Simulation summary

compound; space group; system; method; remark; result; expt.
ordered In0.25Ga0.75Se0.75S0.25; -; 2D form; PBEsol; -; "calculated widest gap in the density of states around E_F 1.892 eV; calculated energy of the lowest unoccupied state relative to the highest occupied state 1.892 eV"; -
delafossite CuInO2; R-3m; -; HSE06; -; "calculated widest gap in the density of states around E_F 1.680 eV; calculated energy of the lowest unoccupied state relative to the highest occupied state 1.680 eV"; -
rhombohedral NbKO3; -; Zn replacing Nb (Zn_Nb), site fraction 1/7; HSEsol; -; "calculated widest gap in the density of states around E_F 3.079 eV; calculated energy of the lowest unoccupied state relative to the highest occupied state 0.339 eV; total magnetic moment per cell 3 μB; highest spin magnetic moment among all atomic sites 0.410 μB"; -
Cd6Se5Te; #25; neutral Te-on-Se antisite defect (Te_Se) (site 2 of 3), simulation box of 24 atoms; PBEsol; -; "calculated widest gap in the density of states around E_F 0.344 eV; calculated energy of the lowest unoccupied state relative to the highest occupied state 0.344 eV"; -
Cd4OF6; P42/nmc; neutral Cd interstitial, 44-atom cell; HSE06; -; "calculated widest gap in the density of states around E_F 2.859 eV; calculated energy of the lowest unoccupied state relative to the highest occupied state 0.642 eV"; -
Ca2AsH; #63; -; HSE06; -; "calculated widest gap in the density of states around E_F 1.796 eV; calculated energy of the lowest unoccupied state relative to the highest occupied state 1.796 eV"; -
AlGaInAs3; #5; Bi replacing As (Bi_As) (next to 1 Al, 1 Ga and 2 In), site fraction 1/18; HSE06; -; "calculated widest gap in the density of states around E_F 1.047 eV; calculated energy of the lowest unoccupied state relative to the highest occupied state 1.047 eV"; -
ordered Sn0.2Si0.8; #119; -; GW (G0W0@HSE06); -; "calculated widest gap in the density of states around E_F 0.537 eV; calculated energy of the lowest unoccupied state relative to the highest occupied state 0.537 eV"; -
Y3In3TiS8; R-3m; neutral Ti-on-In antisite, 30-atom cell; HISS; doubtful: the moment doesn't fit the electron count, so bands are partly filled on this k-mesh; "calculated widest gap in the density of states around E_F 0.805 eV; calculated energy of the lowest unoccupied state relative to the highest occupied state 0.000 eV; total magnetic moment per cell 3.25 μB; highest spin magnetic moment among all atomic sites 1.772 μB"; -
Mg3N2; Ia-3; -; HSEsol; -; "calculated widest gap in the density of states around E_F 2.748 eV; calculated energy of the lowest unoccupied state relative to the highest occupied state 2.748 eV"; band gap 2.8 eV (anti-bixbyite)
Rb2K2HgP2; R-3m; -; RS-DDH; -; "calculated widest gap in the density of states around E_F 2.034 eV; calculated energy of the lowest unoccupied state relative to the highest occupied state 2.034 eV"; -
Ga2Al5As7; R3m; neutral Al-on-Ga antisite (site 1 of 2), 42-atom cell; GW (G0W0@r2SCAN); -; "calculated widest gap in the density of states around E_F 1.903 eV; calculated energy of the lowest unoccupied state relative to the highest occupied state 1.903 eV"; -
Ag2CO3; P21/m; Ir substituting for Ag, 6.25% Ir; r²SCAN; -; "calculated widest gap in the density of states around E_F 0.546 eV; calculated energy of the lowest unoccupied state relative to the highest occupied state 0.546 eV"; undoped Ag2CO3 (monoclinic, P21/m): band gap 2.5 eV
Zn2OSe; #122; -; HSE06; -; "calculated widest gap in the density of states around E_F 1.833 eV; calculated energy of the lowest unoccupied state relative to the highest occupied state 1.833 eV"; -
Co2CaP2; #154; -; GW (G0W0@HSE06); -; "calculated widest gap in the density of states around E_F 0.758 eV; calculated energy of the lowest unoccupied state relative to the highest occupied state 0.758 eV"; -
AlGaScN3; #36; neutral native Sc interstitial (Sc_i), simulation box of 24 atoms; mBEEF; -; "calculated widest gap in the density of states around E_F 0.983 eV; calculated energy of the lowest unoccupied state relative to the highest occupied state 0.378 eV"; -
FeSi-type RuGe; -; -; revPBE0; doubtful; "calculated widest gap in the density of states around E_F 1.434 eV; calculated energy of the lowest unoccupied state relative to the highest occupied state 1.434 eV"; band gap 0.15 eV (B20 cubic, ceramic, electrical resistivity)
scheelite-type ZrSiO4; -; As replacing O (As_O), site fraction 1/16; DSH; -; "calculated widest gap in the density of states around E_F 2.502 eV; calculated energy of the lowest unoccupied state relative to the highest occupied state 2.502 eV; total magnetic moment per cell 1 μB; highest spin magnetic moment among all atomic sites 0.345 μB"; undoped ZrSiO4 (amorphous): band gap 6.0 eV
Li2SiTeO6; R3; neutral Li vacancy (6-fold site), 70-atom cell; r²SCAN; -; "calculated widest gap in the density of states around E_F 4.271 eV; calculated energy of the lowest unoccupied state relative to the highest occupied state 0.000 eV"; -
trirutile Ta2ZnO6; -; Re replacing Ta (Re_Ta), site fraction 1/8; r2SCAN+rVV10; -; "calculated widest gap in the density of states around E_F 1.327 eV; calculated energy of the lowest unoccupied state relative to the highest occupied state 0.184 eV"; undoped Ta2ZnO6 (Pbcn): band gap 4.36 eV
Cd3Mg3STe5; #156; neutral Te vacancy (V_Te) (site 3 of 5), simulation box of 48 atoms; r2SCAN+D4; -; "calculated widest gap in the density of states around E_F 1.186 eV; calculated energy of the lowest unoccupied state relative to the highest occupied state 1.186 eV"; -
Ba2SiO4; #11; -; DD-r2SCANH; -; "calculated widest gap in the density of states around E_F 7.756 eV; calculated energy of the lowest unoccupied state relative to the highest occupied state 7.756 eV"; -
Pb7S5Se2; I4/mmm; -; HSE06; -; "calculated widest gap in the density of states around E_F 0.716 eV; calculated energy of the lowest unoccupied state relative to the highest occupied state 0.716 eV"; -
CrCuO2; #12; neutral Cu-on-Cr antisite defect (Cu_Cr), simulation box of 32 atoms; HSE06; doubtful; "calculated widest gap in the density of states around E_F 2.084 eV; calculated energy of the lowest unoccupied state relative to the highest occupied state 0.000 eV; total magnetic moment per cell 3 μB; highest spin magnetic moment among all atomic sites 2.838 μB"; undoped CrCuO2 (R-3m): band gap 3.2 eV